When ordered Ge0.125Si0.875 [#160] is calculated with GFN1-xTB (tight binding), the mean electron effective mass is 0.34 m_e.
When Ta4WTi2C7 [#8] (biaxial ε_∥ = -0.8%, (001) plane) is calculated with DFT-LDA (remark: doubtful: the average over energy may be far from the value at the Fermi level itself, and can even change the other way), the density of states within about 0.4 eV of the Fermi level is 0.315 states/eV per atom.
We ran GGA-PBEsol on Mg2Cd2CaZnSe6 [Cm] and found that its bulk modulus is 47 GPa.
When CdI2-type HfSe2 (shear strain of +1.5% between the [11-20] and [0001] directions) is calculated with r²SCAN+rVV10 (remark: without LO-TO splitting), the highest zone-center phonon frequency is 222 cm-1.
We ran DFT-LDA on MoSeTe [#187] and found that its theoretical band gap is 0.55 eV.
When α-Li3N (biaxial ε_∥ = +2%, (0001) plane) is calculated with GGA-PBEsol (remark: without LO-TO splitting), the highest zone-center phonon frequency is 691 cm-1.
When beta-InSe [#194] (biaxial ε_∥ = -4.5%, (0001) plane) is calculated with r²SCAN+D3(BJ)-ATM (remark: without LO-TO splitting), the highest zone-center phonon frequency is 246 cm-1. Experiment gives unstrained InSe (P63/mmc) a highest zone-centre phonon of 227 cm⁻¹ (micro-Raman at room temperature).
When ordered Cs0.5Rb0.5SnI3 [#123] is calculated with HSE06@PBE, the theoretical band gap is 0.42 eV. Experimentally, Cs0.5Rb0.5SnI3 (alloy, Pnma) has a band gap of 1.5 eV (film, photoluminescence peak).
When AuCu3-type YIn3 [#221] is calculated with DFT-LDA, the longitudinal speed of sound in a polycrystal is 3.797 km/s, the transverse speed of sound in a polycrystal is 2.046 km/s and the elastic Debye temperature is 239.0 K.
When ordered Ga0.5Al0.5P0.5Sb0.5 [#119] is calculated with optB88-vdW (remark: doubtful: it includes the strain energy of another functional's geometry), the energy relative to the Pmm2 order is -0.088 meV/atom.
When In3NAsSb [#156] (at a pressure of 1 GPa) is calculated with GGA-PBEsol, the change in volume is -1.683 %.
When NiCu2Al [R-3m] is calculated with PET-OMat-S (machine-learned potential), the lowest optical phonon at the zone centre (negative if imaginary) is 93.49 cm⁻¹.
We ran HSE06 hybrid DFT on TiO2 [#227] (biaxial ε_∥ = +1.5%, (001) plane) and found that its theoretical smallest direct gap is 4.950 eV. In experiments on unstrained TiO2 (anatase, I41/amd), the smallest direct gap is 3.5 eV.
When Cu2GaVSe4 [#82] is calculated with GGA-PBE, the theoretical band gap is 0.39 eV.
When NaBa3Ru2O9 [#194] is calculated with MACE-MPA-0 (machine-learned potential) (remark: not the ground state), the volume is 15.1 Å³/atom. Experiment gives it a volume of 14.40 Å³/atom (293 K, diffraction).
We ran MACE-MPA-0 (machine-learned potential) on Li2TaVO6 [#146] (+2% axial strain in the [0001] direction) and found that its volume is 10.5 Å³/atom.
We ran GGA-PBEsol on MnP-type NiSi [Pnma] and found that its volume is 11.8 Å³/atom. In the lab, NiSi (Pnma) shows a volume of 12.15 Å³/atom (diffraction).
When a sheet of SnSe2 is calculated with PBE+D3(BJ), the theoretical smallest direct gap is 1.112 eV.
When Zn2SeTe [P3m1] (-0.75% biaxial strain in the (11-20) plane) is calculated with GGA-PBE, the theoretical band gap is 0.44 eV. In the lab, unstrained ZnSe0.5Te0.5 (alloy, F-43m) shows a band gap of 2.12 eV.
We ran r2SCAN meta-GGA on hexagonal-diamond Ge [P63/mmc] (remark: without LO-TO splitting) and found that its highest zone-center phonon frequency is 300 cm-1. As measured, it has a highest zone-centre phonon of 299 cm⁻¹ (4-layer polytype, powder, Raman).
When VNiF [#160] (biaxial ε_∥ = -1.5%, (0001) plane) is calculated with GGA-PBEsol, the volume is 10.6 Å³/atom.
When CdAg [Pm-3m] is calculated with r2SCAN meta-GGA, the elastic constant C44 is 52.92 GPa and the Poisson's ratio (Hill average) is 0.402.
We ran GGA-PBEsol on zinc-blende AlP [F-43m] and found that its longitudinal speed of sound in a polycrystal is 7.932 km/s, its transverse speed of sound in a polycrystal is 4.412 km/s and its elastic Debye temperature is 534.7 K. In the lab, AlP (F-43m) shows a Debye temperature of 687 K (300 K).
When KSrCrO3 [#64] is calculated with PBE+U, the net magnetic moment is 0.00 μB/atom.
We ran GGA-PBE on pyrargyrite (Ag3SbS3) [R3c] (at 2 GPa) (remark: doubtful) and found that its mean electronic relative permittivity is 10.05 and its long-wavelength refractive index (mean over directions) is 3.170. In experiments on Ag3SbS3 (pyrargyrite, R3c) at ambient pressure, the refractive index is 3.1 (at 589 nm).
When InN [#194] is calculated with DFT-LDA, the density is 8.475 g/cm³, the mean distance to the nearest neighbour is 2.330 Å, the lattice constant a is 3.229 Å, the lattice constant c is 5.592 Å and the mean distance from the In site to its 6 nearest neighbours is 2.330 Å. Experiment gives InN (hexagonal, P63mc) a density of 6.88 g/cm³ (298 K).
When NbSiC2 [#186] is calculated with GGA-PBEsol, the density is 4.944 g/cm³, the mean distance to the nearest neighbour is 1.953 Å, the lattice constant a is 3.202 Å, the lattice constant c is 10.97 Å and the mean distance from the Nb site to its 4 nearest neighbours is 2.074 Å.
We ran r2SCAN meta-GGA on ZrO2 [Fm-3m] (on the lattice of CeO2) and found that its theoretical band gap is 3.20 eV. When unstrained ZrO2 (phase not stated) is measured, the band gap is 5.8 eV (indirect).
We ran WC on NaLaHf2O6 [#121] and found that its hole mass (harmonic mean over directions) is 1.143 m_e.
We ran PBE+D3(BJ) on NiClI [#160] (remark: without LO-TO splitting) and found that its highest zone-center phonon frequency is 223 cm-1.
We ran DFT-LDA on LaBiFe2O6 [#146] (biaxial ε_∥ = -2%, (0001) plane) and found that its largest spin moment on one atom is 3.830 μB.
We ran LDA (VWN) on MnS2 [#166] and found that its density of states within about 0.2 eV of the Fermi level is 0.543 states/eV per atom, its mean Fermi velocity is 2.421 10⁵ m/s, its spin polarisation near the Fermi level is -9.57 % and its largest spin moment on one atom is 2.606 μB. In experiments on MnS2 (pyrite, Pa-3), the ordered moment is 5 μB (for Mn).